DFT results

monoclinic O3Te (C2/m) by HSE => calculated band gap E_g 3.93 eV; vs measured: O3Te (VF3-type rhombohedral (phase I, beta-O3Te), R-3c): band gap = 3.25 eV (powder)
monoclinic PdC6N2H18Cl2 (C2/m) by HSE => calculated band gap E_g 3.96 eV
tetragonal Fe2PSiY (I4mm) by HSE => calculated band gap E_g 0.00 eV
orthorhombic S4Sc6Sn (Cmcm) by HSE => calculated band gap E_g 0.00 eV
triclinic AsS3Sr (P1) by HSE => calculated band gap E_g 2.53 eV
trigonal F6K2Se (P-3m1) by HSE => calculated band gap E_g 5.26 eV
monoclinic BiCmI6 (C2) by HSE => calculated band gap E_g 3.41 eV
triclinic Mn3NiO24P6Sn2 (P1) by HSE => calculated band gap E_g 1.52 eV
BiGaO3 (P4mm) by HSE => calculated band gap E_g 2.96 eV
rhombohedral HNbTe2 (R3m) by HSE => calculated band gap E_g 1.52 eV
trigonal CuLaMgP2 (P3m1) by HSE => calculated band gap E_g 1.04 eV
hexagonal Cr3RbSe3 (P6_3/m) by HSE => calculated band gap E_g 1.66 eV